DFT results

Task: estimate the DFT (PBEsol) result for Sn2NCl (space group P-4m2).
Answer: atomic volume 21.0 A^3/atom

Q: What does DFT (PBE) give for tetragonal Pb2TiSnO6 (space group P4/mmm) (external pressure of 2.5 GPa)?
A: The calculated band gap is 1.86 eV.

Task: estimate the r2SCAN meta-GGA result for monoclinic ordered Co2Hf0.5Zr0.5Si2 (space group C2/m) ((010)-plane biaxial strain: +2%).
Answer: longest Zr bond length in the first coordination shell 3.115 angstrom and lattice strain Δd/d0 of the (010) planes -1.467 %

Task: estimate the r2SCAN meta-GGA result for cubic Ni3Fe (space group Fm-3m).
Answer: magnetization M 1.18 μB/atom
Measurements on Ni3Fe (Cu3Au type, Pm-3m) find a saturation moment per atom of 1.2 μB (ordered, approximate).

Q: What does PW91 give for zinc-blende CdS (space group F-43m)?
A: The atomic volume is 26.1 A^3/atom.
When it is measured, the volume is 24.81 Å³/atom (diffraction).

Task: estimate the EAM (force field) result for hcp copper ((0001)-plane biaxial strain: -1%).
Answer: strain-induced change in total energy 1.995 meV/atom and average of the two in-plane principal stresses (tension taken as positive) -2.768 GPa

Q: What does PBE+D3(BJ) give for monoclinic Nb2O5 (niobium(V) oxide) (space group P21/m) (remark: doubtful)?
A: The electron band mass is 1.02 m₀.
When Nb2O5 (phase not stated) is measured, the electron mass is 3 m_e (density-of-states).

Task: estimate the DFT (PBEsol) result for rhombohedral Zr2V3Ni (space group R-3m).
Answer: ΔHf -0.14 eV per atom

Task: estimate the PET-MAD-S 1.6+D3(BJ) (machine-learned potential) result for Ba2ZnMoO6 (space group Fm-3m) (at 4 GPa).
Answer: atomic volume 12.8 A^3/atom

Task: estimate the HSE06@PBE result for tetragonal Ca2SbTaO6 (space group I4/m).
Answer: calculated band gap 2.82 eV

Q: What does r2SCAN meta-GGA give for tetragonal AlNbO4 (aluminum niobate) (space group P-4m2) (remark: without LO-TO splitting)?
A: The highest-frequency Γ mode without LO–TO splitting is 744 cm^-1.

Q: What does DFT (PBE) give for tetragonal ordered Sn0.5Ge0.5Te (space group P4/mmm)?
A: The ΔHf is -0.16 eV per atom.

Q: What does PBE+SOC give for a sheet of MoSe2?
A: The CBM depth below vacuum is 3.75 eV.

Q: What does DFT (PBEsol) give for In6WO12 (space group R-3) (+1.5% biaxial strain in the (0001) plane)?
A: The lattice strain Δd/d0 of the (0001) planes is -1.273 %.

Task: estimate the DFT (PBEsol) result for Li2Ga2Se3S (space group Cm).
Answer: shortest Ga–X distance (X in the first shell) 2.273 angstrom and longest Ga bond length in the first coordination shell 2.543 angstrom

Task: estimate the PBE+SOC result for tetragonal InNaO (space group P4/mmm) ((001)-plane biaxial strain: -0.75%).
Answer: calculated band gap 0.00 eV